We ran PET-OMat-S (machine-learned potential) on CuMoO4-III (space group P-1) (remark: not the ground state) and found that its volume is 12 Å³ per atom. In the lab, it shows a volume of 11.13 Å³/atom (diffraction).

We ran SCAN+rVV10 on orthorhombic IrZrSi(100) (space group #62) (6.5 Å film) (remark: doubtful: it includes the strain energy of another functional's geometry) and found that its surface energy is 2.8 J/m².

We ran rev-vdW-DF2 on a neutral Mo vacancy (next to 2 Ta and 6 W) in TaW5Mo6 (space group Immm) (24-atom cell, from the pure elements) (remark: doubtful: it includes the strain energy of another functional's geometry) and found that its formation energy is 3.5 eV.

We ran r2SCAN+SOC on orthorhombic La$_{5}$P$_{4}$As(100) (space group #71) (8.5 Å film) and found that its electron affinity is 3.0 eV.